Computed values

potassium tetrabromoindate in Pnna was studied in r2SCAN+rVV10 with independent particles and HSE06's gap, where its abs. coeff. (589 nm) equals 0.00 per μm.
LaRh3Al2 in P6/mmm was studied in DFT-PBEsol, where its crystal density equals 8.12 g cm⁻³ and its electronic density of states at the Fermi level N(E_F) equals 0.57 per eV per atom.
Within DFT-HSE06, YBiCu2S4 in P3m1 is found to have a calculated minimum direct band gap of 1.37 eV.
Within DFT-r2SCAN, Tl2PtBr4 in I4/m is found to have a principal component of the electric field gradient at the bromine nucleus of 47.02 10²¹ V/m², a η_Q(Br) of 0.34, a ⁷⁹Br NQR frequency of 178.8 MHz and a ⁷⁹Br NQCC of 351.0 MHz.
Within DFT-HSE06, SbOBr in Pnma is found to have a calculated band-gap energy of 3.2 eV.
Within r2SCAN+rVV10, Ta2BBr2 in P-3m1 is found to have a volume of 19 Å^3/atom.
Within PBE0, MgTa2O6 in P-31m is found to have a calculated minimum direct band gap of 6.28 eV, a calculated E_g (with SOC) of 6.04 eV and a crystal density of 7.59 g cm⁻³. In experiments on MgTa2O6 (P42/mnm), the optical gap is 4.28 eV (at an unstated temperature, from the absorption edge in transmission, on a single crystal).
silver diphosphide in P2_1/c was studied in DFT-r2SCAN, where its calculated band-gap energy equals 0.8 eV.
Within PBE, from the Fermi surface, LiMgIr2 in Fm-3m is found to have a direction-averaged plasma frequency of 8.09 eV.
scandium monocarbide in Cmcm was studied in DFT-r2SCAN, where its magnetic moment equals 0.0 μB per atom.
Within r2SCAN, of the electrons alone, at long wavelengths, Na7(HPO4)2(PO4) in Pc is found to have a refractive index of 1.470 and an optical anisotropy Δn of 0.037.
Within DFT-r2SCAN, CdTiS3 in I-42d is found to have a volume of 26 Å^3/atom.
Within DFT-r2SCAN, NbAsS in Immm is found to have a crystal density of 6.27 g cm⁻³, an energy above the convex hull of competing phases of 142 meV atom⁻¹, an E_coh of 4.89 eV per atom and an electronic density of states at the Fermi level N(E_F) of 0.46 per eV per atom.
HgSb2O6 in P-31m was studied in DFT-HSE06, where its calculated minimum direct band gap equals 2.99 eV and its crystal density equals 7.50 g cm⁻³.
Sr2H3Br in P-3m1 was studied in evGW0 from r2SCAN, where its evGW0 direct band gap equals 4.32 eV.
Within DFT-r2SCAN, AcBiNb2O8 in C2 is found to have a high-frequency dielectric constant of 5.14, a frequency of the lowest Γ-point optical mode of 61 cm-1, a highest Γ-point phonon frequency including LO–TO splitting of 786 cm-1 and an average frequency ω_avg of the polar lattice vibrations of 85 cm-1.
Within DFT-r2SCAN, RbLu2F7 in Cmmm is found to have a magnetic moment of 0.0 μB per atom.
NaCu4S4 in P-3m1 was studied in r2SCAN+rVV10, where its width of the transparency window above the lowest plasmon equals 0.63 eV, its hyperbolic bandwidth equals 0.68 eV, its C* value in CIELAB colour space equals 12, its L* equals 51, its colour coordinate a* equals -4 and its CIE 1976 colour parameter b* equals -12.
Within DFT-r2SCAN, half-Heusler MgCuSn is found to have a crystal density of 5.82 g cm⁻³, an energy above the convex hull of competing phases of -33 meV atom⁻¹, an E_coh of 3.14 eV per atom and an electronic density of states at the Fermi level N(E_F) of 0.33 per eV per atom.
ZrTiN2 in R-3m was studied in DFT-r2SCAN, where its volume equals 11 Å^3/atom.
LiBa4Nb3O12 in P63mc was studied in r2SCAN+rVV10, where its crystal density equals 6.18 g cm⁻³, its energy above the convex hull of competing phases equals -41 meV atom⁻¹ and its E_coh equals 6.47 eV per atom.
Within HSE06+D3, Na9H4F5 in Pmmn is found to have a heat of formation of -1.8 eV per atom.
dilithium tungstate-IV in C2/c was studied in DFT-r2SCAN, where its heat of formation equals -2.4 eV per atom. Measurements on Li2WO4 (R-3) find a formation enthalpy of -1603 kJ/mol.
NaAuSb in P6_3/mmc was studied in DFT-r2SCAN, where its heat of formation equals -0.3 eV per atom.